TM gives trigonal Ge₃Sn₄ (P3̄m1, no. 164) a calculated band gap of 0.00 eV.
HSE gives orthorhombic MnFe₂ (Cmcm, no. 63) a volume of 9.7 Å³ per atom.
r²SCAN gives orthorhombic Ga₂InB₂As₅ (Imm2, no. 44) (remark: doubtful: the gap is so narrow that the bands may be inverted) a hole mass (harmonic mean over directions) of 0.355 m_e.
r²SCAN+D3(BJ)-ATM gives monoclinic Hf₂IrAl₅ (C2/m, no. 12) a formation energy of -0.38 eV per atom.
GGA-PBEsol predicts that cubic Ti₄B₃C (Pm3̄m, no. 221) has a calculated band gap of 0.00 eV.
ωB97X gives monoclinic C₄H₃BrN₂ (P2₁/c, no. 14) a calculated band gap of 9.37 eV.
r²SCAN gives tetragonal W₄Ag (I4/m, no. 87) a formation energy of 0.52 eV per atom.
HSE gives tetragonal Ba₃LiMg₄ (P4/mmm, no. 123) a calculated band gap of 0.00 eV.
HSE predicts that cubic LaAlF₆ (Fm3̄m, no. 225) (uniaxial strain ∥ [110]: -1%) (remark: doubtful) has a hole mass (harmonic mean over directions) of 5.853 m_e.
optPBE-vdW gives Mg2SnTe4 (I-42m) a calculated smallest direct gap of 0.987 eV.
HSE06+D3 predicts that WS2 (P-6m2) (at 2 GPa) has a change in volume of -4.474 %.
HSE06+D3 gives monoclinic C₅H₅NO₃S (P2₁/c, no. 14) (under 3 GPa) a mean electron effective mass of 1.70 electron masses.
r²SCAN predicts that monoclinic Sc₂GeTe₄ (C2/m, no. 12) has a volume of 30.1 Å³ per atom.
GGA-PBEsol predicts that hexagonal MgLi₅ (P6̄2m, no. 189) has a density of states within about 0.2 eV of the Fermi level of 0.448 states/eV per atom.
r²SCAN gives tetragonal Fe₃Al₅ (P4/mmm, no. 123) (remark: without LO-TO splitting) a highest zone-center phonon frequency of 452 cm⁻¹.
HSE gives tetragonal IrNi₆Cu (P4/mmm, no. 123) a calculated band gap of 0.00 eV.
GGA-PBEsol gives alpha-B2O3 (P3121) (-3% uniaxial strain along [0001]) (remark: doubtful) a hole mass (harmonic mean over directions) of 3.392 m_e.
WC gives VCu (P4/mmm) (on the lattice of VRh) a density of states within about 0.2 eV of the Fermi level of 1.379 states/eV per atom and a mean Fermi velocity of 2.911 10⁵ m/s.
HSEsol predicts that monoclinic CsBi₄Te₆ (C2/m, no. 12) ((100) plane strained biaxially by +2%) has a mean electron effective mass of 0.36 electron masses.
r²SCAN gives Mo3NbW2Ag2 (Pmm2) (at 3 GPa) a calculated band gap of 0.00 eV.
GGA-PBEsol predicts that monoclinic Ba₄AlInSn₂P₂ (Pm, no. 6) has a volume of 34.4 Å³ per atom.
r²SCAN predicts that monoclinic Si₂CGe (Cm, no. 8) ((001) plane strained biaxially by -1.5%) has a longest distance from Si to its first shell of neighbours of 2.319 Å and a strain normal to the (001) plane of 0.871 %.
vdW-DF gives Ta2CrOs (P4/mmm) a density of states within about 0.2 eV of the Fermi level of 0.361 states/eV per atom and a mean Fermi velocity of 3.839 10⁵ m/s.
GW (G0W0@PBEsol) gives 1T-HfSe₂ (P3̄m1, no. 164) a calculated smallest direct gap of 2.243 eV. When it is measured, the smallest direct gap is 2.02 eV (1T, reflectivity).
PET-MAD-S 1.6 (machine-learned potential) predicts that monoclinic Bi₂AlS₄I (C2/m, no. 12) ((001) plane strained biaxially by -2%) has an energy relative to the unstrained cell of 5.459 meV/atom and a mean in-plane stress, positive in tension of -1.717 GPa.
MS1 predicts that orthorhombic TiZr₂C₂ (Immm, no. 71) ((001) plane strained biaxially by +1%) has a density of states within about 0.2 eV of the Fermi level of 0.499 states/eV per atom.
GGA-PBEsol predicts that CsO2Cl (Cmcm) (+3% biaxial strain in the (100) plane) has a mean electron effective mass of 0.86 electron masses.
GGA-PBEsol gives rhombohedral Mg₅HgSSe₅ (R3, no. 146) a hole mass (harmonic mean over directions) of 0.469 m_e.
r²SCAN+D3(BJ) predicts that orthorhombic Ta₂Se₅ (Pmmn, no. 59) has a volume of 31.9 Å³ per atom.
r²SCAN gives Ag2SiTe3 (Imm2) a longest distance from Te to its first shell of neighbours of 2.798 Å.
HSE predicts that monoclinic RbSc₅Te₈ (C2/m, no. 12) (uniaxial strain ∥ [100]: -2%) has a calculated band gap of 1.00 eV.
PET-OMat-S (machine-learned potential) predicts that cubic perovskite TlMnCl₃ (Pm3̄m, no. 221) has a volume of 26.0 Å³ per atom.